When Mg2SiO4 in Fd-3m is calculated with HSE06 hybrid DFT, the calculated Eg is 6.98 eV. When Mg2SiO4 (Pnma) is measured, the optical gap is 8.4 eV (optical absorption and reflectivity).
When orthorhombic Al2 Ni1 Rh1 in Pmma is calculated with HSE06 hybrid DFT, the calculated Eg is 0.00 eV.
We ran DFT (PBEsol) on Si7C in P-4m2 (+1% biaxial strain in the (001) plane) and found that its calculated Eg is 0.00 eV.
We ran HSE06 hybrid DFT on AuCu2SiS4 in I-42m and found that its calculated Eg is 0.00 eV.
We ran HSE06 hybrid DFT on cubic double perovskite Sr2AlNbO6 (-0.8% uniaxial strain along [110]) and found that its calculated Eg is 4.48 eV.
We ran HSE06 hybrid DFT on orthorhombic Mg3 O4 Zn1 in Pmmm (+2.4% biaxial strain in the (001) plane, other dimensions held) and found that its calculated Eg is 4.54 eV.
We ran HISS on A15 Mo3Sn (-0.8% biaxial strain in the (110) plane) and found that its calculated Eg is 0.00 eV.
We ran r2SCAN meta-GGA on tetragonal Co3 Cu1 Ni2 in P4/mmm (on the lattice of PtNi2Co3) and found that its calculated Eg is 0.00 eV.
We ran vdW-DF-cx on monoclinic Ag1 Au2 Ta3 in C2/m and found that its calculated Eg is 0.00 eV.
We ran optB88-vdW on rhombohedral Al5 As1 Sb4 in R3m (at 6 GPa) and found that its calculated Eg is 0.74 eV.
When tetragonal Cu1 Hg2 In1 Se4 in I-4 is calculated with vdW-DF-C09, the calculated Eg is 0.00 eV.
We ran HSE06 hybrid DFT on La3SnC in Imm2 (on the lattice of La3SnO) and found that its calculated Eg is 0.00 eV.
We ran HSE06 hybrid DFT on orthorhombic Ba1 O2 Zn1 in Cmcm and found that its calculated Eg is 3.87 eV.
When tetragonal B1 Ca1 Ir2 P1 in I4mm is calculated with optB86b-vdW, the calculated Eg is 0.00 eV.
When orthorhombic As3 S1 Sc4 in Cmmm is calculated with r2SCAN meta-GGA, the calculated Eg is 0.00 eV.
We ran HSE06 hybrid DFT on orthorhombic Ba1 Hg1 P2 Sr1 in Cmc21 and found that its calculated Eg is 1.03 eV.
We ran PBEsol+D3(BJ) on rhombohedral Al5 As4 In2 Sb3 in R3m and found that its calculated Eg is 0.00 eV.
When MgZn3O4 in P-4m2 (+3% biaxial strain in the (001) plane, other dimensions held) is calculated with HSE06 hybrid DFT, the calculated Eg is 2.77 eV. Measurements on MgZn3O4 (alloy, P63mc) find a band gap of 3.83 eV (film, optical absorption).
When tetragonal Br1 Cs2 I1 K2 O1 in I4mm is calculated with HSE06 hybrid DFT, the calculated Eg is 2.55 eV.
We ran evGW0@r2SCAN on monoclinic B4 N3 P1 in Cm (-1.5% biaxial strain in the (001) plane) and found that its calculated Eg is 1.72 eV.
We ran TASK on TlGaF4 in P4/mmm and found that its calculated Eg is 6.43 eV.
We ran HSE06 hybrid DFT on trigonal Hg1 Pb1 S1 Se1 in P3m1 and found that its calculated Eg is 1.45 eV.
We ran r2SCAN meta-GGA on rhombohedral Be3 Cd2 Te7 Zn2 in R3m and found that its calculated Eg is 1.80 eV.
When GaAlS2Se in Cm (+2.4% uniaxial strain along [010]) is calculated with DD-PBE0, the calculated Eg is 3.05 eV.